Computed values

Q: What does DFT-HSE06 give for ZnGeAsP [P2]?
A: The calculated smallest direct gap is 1.18 eV, the density is 4.74 g/cm^3 and the E_compound − E_competing phases is 12 meV per atom.

Q: What does DFT-HSE06 give for cesium hexafluoroplatinate(IV) (Cs2PtF6) [P-3m1]?
A: The calculated smallest direct gap is 4.98 eV.

Q: What does DFT-HSE06 give for Ba2H2ICl [P4mm]?
A: The calculated smallest direct gap is 4.24 eV.

Task: estimate the DFT-HSE06 result for Ca(OH)2 [P21/c].
Answer: calculated smallest direct gap 6.39 eV

Task: estimate the DFT-HSE06 result for Sr2BiTaO6 [P21/c].
Answer: calculated smallest direct gap 3.61 eV

Task: estimate the r2SCAN+rVV10 result for CsSiBr3 [R3m].
Answer: calculated smallest direct gap 1.14 eV

Q: What does r2SCAN+rVV10 give for CsSiTe3 [Cc]?
A: The calculated smallest direct gap is 1.41 eV.

Task: estimate the DFT-HSE06 result for CsGeF3 [R3m].
Answer: calculated smallest direct gap 5.18 eV, density 3.85 g/cm^3 and E_compound − E_competing phases 90 meV per atom

Q: What does DFT-r2SCAN give for K7Na3Cl10 (potassium sodium chloride) [R-3m]?
A: The calculated smallest direct gap is 5.76 eV.

Q: What does DFT-r2SCAN give for Na6OS2 [R-3]?
A: The calculated smallest direct gap is 1.68 eV.

Task: estimate the r2SCAN+rVV10 result for Na3Cu3P2 (sodium copper phosphide) [P-3m1].
Answer: calculated smallest direct gap 0.92 eV

Q: What does DFT-HSE06 give for CaPbBr4 (calcium lead bromide) [P2_1/c]?
A: The calculated smallest direct gap is 4.00 eV.

Task: estimate the DFT-HSE06 result for Nb2NF7 [Ima2].
Answer: calculated smallest direct gap 2.89 eV

Q: What does r2SCAN+rVV10 give for KSb2 [C2/m]?
A: The calculated smallest direct gap is 0.82 eV.

Q: What does DFT-HSE06 give for SiP2OF2 [P-1]?
A: The calculated smallest direct gap is 1.50 eV.

Q: What does DFT-HSE06 give for LiMgH3 (lithium magnesium hydride) [R3c]?
A: The calculated smallest direct gap is 5.46 eV.

Task: estimate the DFT-HSE06 result for Bi2AlSe2BrCl4 [P-1].
Answer: calculated smallest direct gap 2.33 eV

Task: estimate the DFT-HSE06 result for LiNbOCl4 [C2].
Answer: calculated smallest direct gap 3.78 eV

Task: estimate the DFT-HSE06 result for cesium platinum iodide (Cs2PtI6) [Fm-3m].
Answer: calculated smallest direct gap 1.18 eV
Measurements on it find an optical gap of 1.3 eV (powder, UV-vis-NIR with integrating sphere).

Q: What does DFT-r2SCAN give for NaSrLaBr6 [P3]?
A: The calculated smallest direct gap is 3.60 eV.

Q: What does DFT-HSE06 give for cadmium tetraiodomercurate (HgCdI4) [P-4m2]?
A: The calculated smallest direct gap is 2.40 eV and the calculated electronic band gap Eg with SOC included is 2.06 eV.

Task: estimate the DFT-HSE06 result for potassium hydrosulfide (KHS) [P2_1/m].
Answer: calculated smallest direct gap 4.52 eV

Q: What does DFT-HSE06 give for potassium germanium chloride (KGeCl3) [R3c]?
A: The calculated smallest direct gap is 4.17 eV.

Q: What does DFT-HSE06 give for LiAgGe2Te3 [R3m]?
A: The calculated smallest direct gap is 1.37 eV.

Q: What does HSE06+D3 give for BaSi4H2 [P-3m1]?
A: The calculated smallest direct gap is 0.77 eV and the density is 3.16 g/cm^3.

Task: estimate the DFT-HSE06 result for TiGeO4 [Pmmm].
Answer: calculated smallest direct gap 3.11 eV

Q: What does DFT-HSE06 give for KNaTiO3 [C2/c]?
A: The calculated smallest direct gap is 5.48 eV.

Task: estimate the DFT-HSE06 result for cesium oxide (Cs2O) [P-31m].
Answer: calculated smallest direct gap 1.74 eV
As measured, Cs2O (R-3m) has a smallest direct gap of 2.2 eV (powder, 4.2 K, optical absorption).

Task: estimate the DFT-HSE06 result for hexagonal lanthanum oxide.
Answer: calculated smallest direct gap 5.42 eV
When La2O3 (C-form, Ia-3) is measured, the optical gap is 5.6 eV (film, onset of strong absorption, UV absorption edge).

Task: estimate the DFT-r2SCAN result for PaPtP (protactinium platinum phosphide) [Cc].
Answer: calculated smallest direct gap 0.18 eV

Task: estimate the r2SCAN+rVV10 result for calcium selenite (CaSeO3) [P2_1/m].
Answer: calculated smallest direct gap 3.84 eV

Task: estimate the DFT-HSE06 result for Li2O [P63mc].
Answer: calculated smallest direct gap 6.30 eV